LAK run on delafossite CoPdO2 (space group R-3m, rhombohedral) (remark: doubtful) finished: density of states within about 0.2 eV of the Fermi level = 0.144 states/eV per atom
rVV10 run on HfTe2, sheet finished: density of states within about 0.2 eV of the Fermi level = 0.222 states/eV per atom
DFT (PBEsol) run on NiPdSi2 (space group Pmn2_1, orthorhombic), -3.6% biaxial strain in the (010) plane finished: density of states within about 0.2 eV of the Fermi level = 0.283 states/eV per atom, mean in-plane stress, positive in tension = -8.644 GPa
DFT (PBEsol) run on Ir6GeAs (space group R-3m, rhombohedral) finished: density of states within about 0.2 eV of the Fermi level = 0.811 states/eV per atom
AM05 run on Mg7Li (space group P-6m2, hexagonal), +1% biaxial strain in the (0001) plane finished: density of states within about 0.2 eV of the Fermi level = 0.384 states/eV per atom, energy relative to the unstrained cell = 1.132 meV/atom, mean in-plane stress, positive in tension = 0.840 GPa
DFT (PBE) run on ordered In0.5Al0.5Sb (space group Pmm2, orthorhombic) finished: density of states within about 0.2 eV of the Fermi level = 0.423 states/eV per atom, mean Fermi velocity = 9.561 10⁵ m/s
DFT (PBEsol) run on Ni3PtCo3 (space group R3m, rhombohedral), +1% uniaxial strain along [0001] finished: density of states within about 0.2 eV of the Fermi level = 1.270 states/eV per atom, spin polarisation near the Fermi level = -73.10 %, largest spin moment on one atom = 1.701 μB, energy relative to the unstrained cell = 1.195 meV/atom, uniaxial stress, positive in tension = 3.562 GPa
TPSS run on WTiCN (space group R3m, rhombohedral) finished: density of states within about 0.2 eV of the Fermi level = 0.335 states/eV per atom, mean Fermi velocity = 6.232 10⁵ m/s
rev-vdW-DF2 run on InAuClBr (space group Amm2, orthorhombic), on the lattice of AgInClBr (remark: doubtful) finished: density of states within about 0.2 eV of the Fermi level = 0.222 states/eV per atom
DFT-LDA run on CuPb2O2Cl2 (space group I4/mmm, tetragonal), on the lattice of Ca2CuO2Cl2 finished: density of states within about 0.2 eV of the Fermi level = 0.146 states/eV per atom
DFT-LDA run on Ge2Si3C3Sn2 (space group R3m, rhombohedral), -2% biaxial strain in the (0001) plane (remark: doubtful: the k-mesh, or the interpolation on it, may be too coarse) finished: density of states within about 0.2 eV of the Fermi level = 0.104 states/eV per atom
r2SCAN meta-GGA run on IrSi2 (space group Fm-3m, cubic), +1.2% uniaxial strain along [001] finished: density of states within about 0.2 eV of the Fermi level = 0.319 states/eV per atom, mean Fermi velocity = 8.636 10⁵ m/s, energy relative to the unstrained cell = 0.026 meV/atom, uniaxial stress, positive in tension = 0.220 GPa
r2SCAN meta-GGA run on W2AuAl5 (space group P4/mmm) (remark: doubtful) finished: density of states within about 0.2 eV of the Fermi level = 0.159 states/eV per atom
optB88-vdW run on NbTiN2 (space group P-6m2, hexagonal), +2% uniaxial strain along [0001] finished: density of states within about 0.2 eV of the Fermi level = 0.460 states/eV per atom, mean Fermi velocity = 3.447 10⁵ m/s, energy relative to the unstrained cell = 7.073 meV/atom, uniaxial stress, positive in tension = 11.23 GPa
rev-vdW-DF2 run on TaNbAsP (space group Imm2) finished: density of states within about 0.2 eV of the Fermi level = 0.153 states/eV per atom, mean Fermi velocity = 3.279 10⁵ m/s
rSCAN run on SnHfNO (space group R3m, rhombohedral) finished: density of states within about 0.2 eV of the Fermi level = 0.113 states/eV per atom
LDA+U run on NiSiH6 (space group P4/mmm, tetragonal) finished: density of states within about 0.2 eV of the Fermi level = 0.136 states/eV per atom
r2SCAN meta-GGA run on BiHgO2 (space group P6_3/mmc, hexagonal) finished: density of states within about 0.2 eV of the Fermi level = 0.541 states/eV per atom
PW91 run on NbNaO2 (space group R-3m, rhombohedral) finished: density of states within about 0.2 eV of the Fermi level = 0.356 states/eV per atom
optB88-vdW run on CsTiSSe (space group Pmm2) finished: density of states within about 0.2 eV of the Fermi level = 0.686 states/eV per atom, mean Fermi velocity = 1.411 10⁵ m/s, spin polarisation near the Fermi level = 79.20 %, largest spin moment on one atom = 0.864 μB
PBE+U run on Ti2GeO (space group Cmmm) finished: density of states within about 0.2 eV of the Fermi level = 0.393 states/eV per atom, mean Fermi velocity = 3.404 10⁵ m/s
DFT (PBEsol) run on InAlO3 (space group Pm-3m), on the lattice of YAlO3 finished: density of states within about 0.2 eV of the Fermi level = 0.231 states/eV per atom
DFT (PBEsol) run on NaSb (space group P4/mmm, tetragonal), +2% biaxial strain in the (001) plane finished: density of states within about 0.2 eV of the Fermi level = 0.340 states/eV per atom, mean Fermi velocity = 11.38 10⁵ m/s, energy relative to the unstrained cell = 5.200 meV/atom, mean in-plane stress, positive in tension = 1.895 GPa
DFT-LDA run on AlCo2Ti (space group P4/mmm, tetragonal), -4.5% uniaxial strain along [001] finished: density of states within about 0.2 eV of the Fermi level = 0.830 states/eV per atom, mean Fermi velocity = 2.735 10⁵ m/s, largest spin moment on one atom = 0.001 μB, energy relative to the unstrained cell = 16.35 meV/atom, uniaxial stress, positive in tension = -10.47 GPa; vs lab value: unstrained AlCo2Ti (Fm-3m): ordered moment 0.35 μB (for Co)